Calculated properties

Formula  Symmetry  Case  Theory  Remark  Result  expt.
rhombohedral NaAlPb₂O₆  R3, no. 146  -  rev-vdW-DF2+U  -  effective mass of electrons 0.28 mₑ  -
CsNa2BN2  I4/mmm  -  PET-MAD-S 1.6 (machine-learned potential)  -  heat of formation -0.67 eV per atom  -
trigonal SrGe₂S₃  P3̄m1, no. 164  -  LDA  -  effective mass of electrons 0.23 mₑ  -
TiZn2Si  C2/m  -  PBEsol  -  volume per atom 13.8 A^3/atom  -
cubic BaSrZnMoO₆  F4̄3m, no. 216  -  PBEsol  -  volume per atom 12.8 A^3/atom  -
hexagonal ordered Ba₀.₂₅Sr₀.₇₅O  P6₃/mmc, no. 194  -  PBEsol  -  largest normal-mode wavenumber at the simulation cell's Brillouin-zone center 488.5 cm-1  -
CdInSbSe  R3m  -  LDA  -  volume per atom 30.8 A^3/atom  -
CuAg8  I4/mmm  -  EAM (force field)  -  lowest Γ-point phonon frequency excluding acoustic modes (imaginary reported as negative) 86.02 cm-1  -
cubic Zr₂MoPt  Fm3̄m, no. 225  -  optB88-vdW  -  density of states N(E) averaged over approximately EF ± 0.2 eV 0.463 states/eV per atom; average vF 4.309 10⁵ m/s  -
Cu3Au-type TaIr₃  -  at 4 GPa  PBEsol  -  volume per atom 14.5 A^3/atom  TaIr3 (Pm-3m) at ambient pressure: volume 14.70 Å³/atom (diffraction)
monoclinic TaCoRh  C2/m, no. 12  -1% isotropic strain within the (001) plane  PBEsol  -  density of states N(E) averaged over approximately EF ± 0.2 eV 0.748 states/eV per atom; strain energy 3.877 meV/atom; mean biaxial stress (tension positive) -4.703 GPa  -
PdMgF6  R-3  -  DD-RSH-CAM  -  calculated band-gap energy 7.81 eV  -
monoclinic TaWV₂C₄  P2/m, no. 10  -  HSE06  -  heat of formation -0.39 eV per atom  -
orthorhombic VCr₃B₂  Fmm2, no. 42  +1.6% strain along [001], no Poisson relaxation  r2SCAN  -  lowest Γ-point phonon frequency excluding acoustic modes (imaginary reported as negative) -145.6 cm-1  -
monoclinic CsHS  P2₁/m, no. 11  -  BEEF-vdW  -  lowest Γ-point phonon frequency excluding acoustic modes (imaginary reported as negative) 26.96 cm-1  -
tetragonal AgIn₂AsSe₂  I4̄m2, no. 119  keeping the AgIn₂PSe₂ lattice  HSE12s  -  calculated band-gap energy 0.76 eV  -
hexagonal VTe₂  P6₃mc, no. 186  -  HSE12s  -  magnetic moment per atom 0.48 Bohr magnetons per atom  -
rhombohedral ordered In₀.₄Ga₀.₆P₀.₄As₀.₆  R3m, no. 160  -  HSE06  -  effective mass of electrons 0.06 mₑ  -
trigonal SnGeC  P3m1, no. 156  -  PBEsol  -  lowest Γ-point phonon frequency excluding acoustic modes (imaginary reported as negative) -399.8 cm-1  -
rhombohedral MgYScHfO₆  R3, no. 146  -1.2% isotropic strain within the (0001) plane  r2SCAN  -  lattice constant a 5.373 angstrom; lattice parameter c 14.36 angstrom; mass density 6.004 g/cc; nearest-neighbor distance averaged over all atoms 2.055 angstrom; minimum first-shell distance around Hf 2.029 angstrom; longest Hf bond length in the first coordination shell 2.151 angstrom  -
wurtzite MgTe  P63mc  -  r²SCAN+D3(BJ)-ATM  without LO-TO splitting  highest Γ-point phonon frequency 270 cm-1  -
monoclinic ordered CsGeBr₀.₅Cl₂.₅  Cm, no. 8  -  LDA  -  calculated direct gap Eg,dir 2.719 eV  -
tetragonal Sc₂CoIn  P4/mmm, no. 123  -  PET-OMat-S (machine-learned potential)  without LO-TO splitting  highest Γ-point phonon frequency 259 cm-1  -
triclinic CsRb₂GaF₆  P1̄, no. 2  -  PBEsol  -  effective mass of electrons 0.48 mₑ  -
tetradymite (Bi₂Te₂S)  -  +3.6% [112̄0]/[0001] shear strain  r²SCAN+rVV10  -  strain energy 2.035 meV/atom; tangential stress 0.555 GPa  -
monoclinic Sr₂GeO₄  P2₁/m, no. 11  -  r2SCAN  -  calculated band-gap energy 4.39 eV  -
trigonal NbZr₂SiC₄  P3m1, no. 156  -  PBEsol  -  second-order elastic constant C33 300.1 GPa; second-order elastic constant C44 27.81 GPa; Hill-averaged Poisson ratio 0.366; longitudinal sound speed in the polycrystalline material 6.701 km/s; transverse elastic wave velocity in the polycrystal 3.077 km/s; Debye temperature derived from elastic moduli 427.9 K  -
tetragonal TiZn₂Sb  P4/mmm, no. 123  -  BLYP  -  density of states N(E) averaged over approximately EF ± 0.2 eV 0.776 states/eV per atom  -
rhombohedral CrF₆  R3̄, no. 148  at 1 GPa  rVV10  -  volume per atom 12.0 A^3/atom  -
tetragonal Mg₃BN₃  P4/mmm, no. 123  +2% uniaxial strain parallel to [001]  PBEsol  -  strain energy 3.020 meV/atom; longitudinal stress in uniaxial tension (+) or compression (−) 4.799 GPa  -
orthorhombic ZnGa₂O₄  Imma, no. 74  -  HSEsol  -  calculated band-gap energy 3.25 eV  -
tiemannite (HgSe)  -  ε_biax = +2% in the (110) plane, all other strains zero  r2SCAN  without LO-TO splitting  highest Γ-point phonon frequency 105 cm-1  unstrained HgSe (F-43m): highest zone-centre phonon 132 cm⁻¹ (far-infrared reflectivity)